DFT results

At the PBE level, rock-salt SnSe (Fm-3m) (-2.4% biaxial strain in the (110) plane) shows a calculated band gap of 0.00 eV. In experiments on unstrained SnSe (Pnma), the band gap is 0.9 eV (approximate).
At the LDA level, MnFeCoNi (P2/m) (-2.25% equibiaxial strain in (001), other strain components zero) shows a calculated band gap of 0.00 eV.
According to HSE06@PBE, Pb2ZrSnO6 (Pmm2) (biaxial ε∥ = +0.5%, (001) plane) has a calculated band gap of 3.46 eV.
According to PBE0, spinel ZnCr2S4 (-1.5% [001] uniaxial strain) has a calculated band gap of 2.35 eV.
According to PBE, CoNi3B2 (C2) (biaxial ε∥ = -2.4%, (100) plane) has a calculated band gap of 0.00 eV.
At the PBEsol level, an ultrathin sheet of MoSe2 shows a calculated band gap of 1.57 eV.
At the rev-vdW-DF2 level, IrPt3Ge2Si2 (Pm) (+3% equibiaxial strain in (001), other strain components zero) shows a calculated band gap of 0.00 eV.
At the LDA level, rock-salt InN (Fm-3m) (remark: doubtful: so small a gap may close between the k-points) shows a calculated band gap of 0.09 eV. Experimentally, InN (P63mc) has a band gap of 0.7 eV (photoluminescence).